formula; space group; system; functional; computed band gap Eg [eV]; experiment
diamond-cubic germanium; Fd3̄m; -; hybrid DFT (HSE06); 0.39; -
fcc nickel; -; (111)-plane biaxial strain: +1.5%; DFT (PBEsol); 0.00; unstrained Ni (Fm-3m): band gap = 0 eV (a metal, no gap)
rhombohedral BaTiO3; R3m; -; GW (G0W0@PBE); 3.92; BaTiO3 (tetragonal, P4mm): band gap = 3.26 eV (298 K)
SnSi₂CGe₂; P3m1; at 8 gigapascals; hybrid DFT (HSE06); 0.00; -
GeF₂ (germanium(II) fluoride); Pnma; -; PBE0@PBE; 5.98; -
ZnGa₂S₄ (zinc gallium sulfide); P4̄2m; -; PBE+D3(BJ); 2.13; -
ordered Sn₀.₂Si₀.₈C; P3m1; at 1.5 gigapascals; DFT (PBEsol); 0.49; -
AlB2N2P; Cm; -1.5% uniaxial strain along [001]; HSE06@PBE; 1.63; -
ordered ZnS₀.₇₅Se₀.₂₅; R3m; -; DFT (PBE); 1.45; -
Janus SnSSe; P3m1; -; GW (G0W0@PBE); 1.42; SnSSe (alloy, P-3m1): band gap = 1.59 eV (nanostructure, diffuse reflectance)
CdZn₅S₄Se₂; P3m1; uniaxial strain ∥ [11̄00]: -0.8%; HSE06@PBE; 2.24; -
alpha-CsCl; Pm-3m; -; revPBE; 5.48; band gap = 8.3 eV